Calculated properties

Task: estimate the MACE-MPA-0+D3(BJ) (machine-learned potential) result for Rb2SBr4 (space group I4/mmm, tetragonal).
Answer: average volume per atom 37.5 Å³/atom

Q: What does WC give for CoCu3Al (space group I4mm, tetragonal)?
A: The total magnetic moment per atom is 0.26 μB per atom.

Task: estimate the SevenNet-l3i5 (machine-learned potential) result for V3WCo2Ge3 (space group Amm2) (remark: doubtful: it relaxed to a cell whose proportions differ from the given one's by over 8%; without LO-TO splitting).
Answer: highest phonon wavenumber at q = 0 (without LO–TO splitting) 318 1/cm

Task: estimate the DFT (PBEsol) result for Hf2SiGeO8 (space group Cmmm, orthorhombic).
Answer: isotropic aggregate VS 4.041 km/s and Debye temperature ΘD from the average sound velocity 612.1 K

In experiments on C5H4N2O2 (P21/m), the volume is 10.17 Å³/atom (293 K, diffraction).
Task: estimate the r2SCAN+D3(BJ)-ATM result for C5H4N2O2 (space group P21/m).
Answer: average volume per atom 9.6 Å³/atom

Task: estimate the DFT (PBEsol) result for ScNb4Fe5 (space group P4/mmm, tetragonal) (+1.2% [100] uniaxial strain).
Answer: total magnetic moment per atom 0.29 μB per atom

Q: What does HSEsol give for arsenopyrite-type IrN2 ((100)-plane biaxial strain: -2.25%)?
A: The calculated smallest direct gap is 1.800 eV.

Task: estimate the HSE06+D3(BJ) result for ZrTiVTe6 (space group Cm) (remark: not the ground state).
Answer: calculated band-gap energy 0.00 eV

Q: What does DFT (PBEsol) give for Cd2ZnS2Se (space group Imm2, orthorhombic)?
A: The conduction-band effective mass is 0.10 m0.

Task: estimate the DFT-LDA result for AgSbF4 (space group P4/mmm, tetragonal).
Answer: formation energy from the elements -1.99 eV per atom

Q: What does hybrid DFT (HSE06) give for Gd2CN2O2 (space group P-3m1, trigonal) ((0001)-plane biaxial strain: +0.8%)?
A: The calculated band-gap energy is 4.94 eV.

Q: What does DFT (r2SCAN) give for Zr6Cr (space group R-3, rhombohedral)?
A: The electronic density of states near the Fermi level (within about 0.2 eV) is 1.200 states/eV per atom.

Q: What does DFT (r2SCAN) give for Mn2RuAuSb2 (space group P-4m2) (+3% uniaxial strain along [110])?
A: The average volume per atom is 20.4 Å³/atom.

Task: estimate the TM result for ScGeNO2 (space group Imma, orthorhombic).
Answer: formation energy from the elements -1.80 eV per atom

Task: estimate the DFT (PBEsol) result for Pt7Ni2 (space group P-31m, trigonal) (FM ordering).
Answer: electronic density of states near the Fermi level (within about 0.4 eV) 1.452 states/eV per atom, spin polarization near EF -28.79 % and maximum local spin moment 0.835 μ_B

Q: What does DFT (r2SCAN) give for FeRu3Al12 (space group Amm2, orthorhombic) ((001)-plane biaxial strain: -1.5%)?
A: The average volume per atom is 16.4 Å³/atom.